compound & space group & system & theory & remark & volume [Å³/atom] & lab value \\
\hline
MnNbCo$_4$ & Pmma & m/n superlattice, m = 2, n = 2 & DFT-PBEsol & - & 12 & - \\
LaAuSbBi & Pmm2 & - & MACE-MPA-0 (machine-learned potential) & - & 28 & - \\
CuAu-ordered CuInS$_2$ & P$\bar{4}$m2 & - & MS2 & - & 21 & CuInS2 (I-42d): volume 21.22 Å³/atom (diffraction) \\
Pb$_3$Se$_2$I$_2$ & C2/m & - & PET-MAD-S 1.6 (machine-learned potential) & - & 38 & - \\
ScInN2 & Cmmm & 1 + 1 superlattice & PET-OMat-S (machine-learned potential) & - & 16 & - \\
YNi$_2$In & Pmma & - & DFT-r2SCAN & - & 18 & - \\
ordered CaCd$_{0.5}$Zn$_{0.5}$SeS & Pmm2 & m/n superlattice, m = 1, n = 1 & PET-MAD-S 1.6+D3(BJ) (machine-learned potential) & - & 28 & - \\
HfPdRuCu & P4/mmm & m/n superlattice, m = 1, n = 1 & DFT-r2SCAN & - & 15 & - \\
TiS & P63/mmc & - & DFT-r2SCAN & - & 15 & volume 15.18 Å³/atom (diffraction) \\
Sc$_2$IrCo & Fm$\bar{3}$m & - & DFT-r2SCAN & - & 16 & - \\
TaNbCrMoC2 & P3m1 & 1 + 1 superlattice & DFT-PBEsol & - & 12 & - \\
Ag6InSn & Cmmm & 1 + 1 superlattice & DFT-PBEsol & - & 18 & - \\
ordered In$_{0.75}$Ga$_{0.25}$Te$_{0.25}$Se$_{0.25}$S$_{0.5}$ & Pm & m/n superlattice, m = 1, n = 1 & DFT-PBEsol & - & 25 & - \\
MnNiSeS & Pmm2 & m/n superlattice, m = 3, n = 3 & rev-vdW-DF2 & - & 17 & - \\
Bi4TeSeS & No. 166 & periodic 2/2 multilayer & GFN1-xTB (tight binding) & doubtful: it relaxed to a cell whose proportions differ from the given one's by over 8% & 28 & - \\
MnVRh$_2$ & P4/mmm & m/n superlattice, m = 4, n = 4 & DFT-PBEsol & - & 13 & - \\
ordered IrSi$_{0.5}$Ge$_{0.5}$P & Pm & m/n superlattice, m = 2, n = 2 & WC & - & 15 & - \\
HfZr3Ti3In & P3m1 & 2 + 2 superlattice & PET-OMat-S (machine-learned potential) & - & 21 & - \\
Au$_2$InSn & P$\bar{6}$m2 & m/n superlattice, m = 3, n = 3 & DFT-r2SCAN & - & 23 & - \\
ordered In$_{0.25}$Ga$_{0.25}$Al$_{0.5}$Sb$_{0.5}$As$_{0.5}$ & P222 & m/n superlattice, m = 2, n = 2 & DFT-PBEsol & - & 22 & - \\
NbCu2Al & P4/mmm & - & DFT-r2SCAN & - & 14 & - \\
ordered Ta$_{1.5}$Nb$_{1.5}$Te & R$\bar{3}$ & m/n superlattice, m = 2, n = 2 & DFT-PBEsol & - & 18 & - \\
ordered RbAl$_{0.5}$Ga$_{0.5}$S$_2$ & Pm & m/n superlattice, m = 2, n = 2 & DFT-PBEsol & - & 31 & - \\
CaRhSiN & P4/nmm & - & HISS & - & 15 & - \\